DFT-PBE gives tetragonal Ag2CoCu(110) (P4mm) (5.8 Å film) an E_vac − EF of 4.33 eV. DFT-PBEsol gives AlCZr2 MAX phase an a-axis lattice constant of 3.291 Å and a lattice constant c of 14.52 Å. When it is measured, a = 3.323, c = 14.57 Å (powder XRD).